Calculated properties

- trigonal Mn4PbBa3O12 (#164): PBEsol+U (remark: not the ground state) largest spin moment on one atom 2.888 μB
- Sr2HfMnO6 (Fm-3m): PBE+U largest spin moment on one atom 3.010 μB
- orthorhombic Sn4Ni4La3 (#71): PBE largest spin moment on one atom 0.000 μB
- hexagonal Co5Ge3C (#193): PBE largest spin moment on one atom 0.290 μB
- orthorhombic Ti2NbHfO8 (#35): PBEsol largest spin moment on one atom 0.217 μB
- orthorhombic iron(II) selenate (#63): r2SCAN largest spin moment on one atom 3.670 μB
- rhombohedral FeBi2LaO6 (#146), external pressure of 15 GPa: LDA largest spin moment on one atom 4.034 μB
- orthorhombic Mn2Sr2O5 (#55), +1.5% (010) biaxial strain: SCAN (remark: not the ground state) largest spin moment on one atom 3.617 μB; vs measured: Mn2Sr2O5 (Pbam): ordered moment 3.44 μB (for Mn, at 20 K, by neutron diffraction, on a powder)
- hexagonal ordered MnSe0.5Te0.5 (#187), [0001] axis strained uniaxially by -3.6%: LAK largest spin moment on one atom 4.151 μB
- MgFeTe2 (P-4m2): HSE06 (remark: not the ground state) largest spin moment on one atom 3.562 μB
- VAsCl, nanosheet: r2SCAN largest spin moment on one atom 1.061 μB
- rhombohedral Mn3NiMgO8 (#166): r2SCAN largest spin moment on one atom 2.970 μB